hexagonal lanthanum bromide | r²SCAN | V/N: 31.9 Å^3/atom [lab value: volume = 30.98 Å³/atom (diffraction)]
FLiBe [R-3, no. 148] | rVV10 | V/N: 10.9 Å^3/atom [lab value: volume = 10.82 Å³/atom (diffraction)]
zinc manganite [I41/amd, no. 141] | r2SCAN+rVV10 | V/N: 10.6 Å^3/atom [lab value: volume = 10.80 Å³/atom (diffraction)]
α-VIr | rev-vdW-DF2 | V/N: 13.6 Å^3/atom [lab value: volume = 13.67 Å³/atom (diffraction)]
Na7Co2O6 [C2/c, no. 15] | PBEsol | V/N: 14.1 Å^3/atom [lab value: volume = 14.47 Å³/atom (diffraction)]
Ba2B6O9(OH)4 [P21] | LAK | V/N: 10.1 Å^3/atom [lab value: volume = 9.86 Å³/atom (296 K, diffraction)]
molybdenum sesquisulfide [P21/m, no. 11] | PBEsol | V/N: 15.9 Å^3/atom [lab value: volume = 16.48 Å³/atom (diffraction)]
KEuGeS4 [P21, no. 4] | revPBE | V/N: 29.1 Å^3/atom [lab value: volume = 25.33 Å³/atom (167 K, diffraction)]
Ba4Ru3O10 [Cmce, no. 64] | HSE06 | V/N: 14.7 Å^3/atom
AgGaTe2 [I-42d] | optB88-vdW | V/N: 31.4 Å^3/atom [lab value: volume = 29.51 Å³/atom (diffraction)]
AlB2-type TiB2 [P6/mmm] | MACE-MPA-0 (a learned potential that was trained on PBE), at its own relaxed structure and not DFT's | V/N: 8.6 Å^3/atom [lab value: volume = 8.55 Å³/atom (diffraction)]
MgCu2 [Fd-3m] | r2SCAN+D3 | V/N: 13.7 Å^3/atom [lab value: volume = 14.42 Å³/atom (diffraction)]